Bi4Se2S (R-3m): calculated and measured properties

Density
- calculated, optB86b-vdW: 8.19 g/cm³
- calculated, r2SCAN+D3(BJ): 8.13 g/cm³
- calculated, r2SCAN+D4: 8.05 g/cm³
- calculated, r2SCAN+rVV10: 8.13 g/cm³
- calculated, vdW-DF3-opt2: 8.19 g/cm³
- experiment: 8.12 g/cm³ (laitakarite)
- experiment: 7.93 g/cm³ (laitakarite)
- experiment: 8.28 g/cm³ (laitakarite)

Lattice constant a
- calculated, r2SCAN+D3(BJ): 4.226 Å
- experiment: 4.224 Å (least-squares re-refinement of the X-ray powder data of Vorma)
- experiment: 4.225 Å (laitakarite)

Lattice constant c
- calculated, r2SCAN+D3(BJ): 40.65 Å
- experiment: 39.93 Å (laitakarite)
- experiment: 39.94 Å (least-squares re-refinement of the X-ray powder data of Vorma)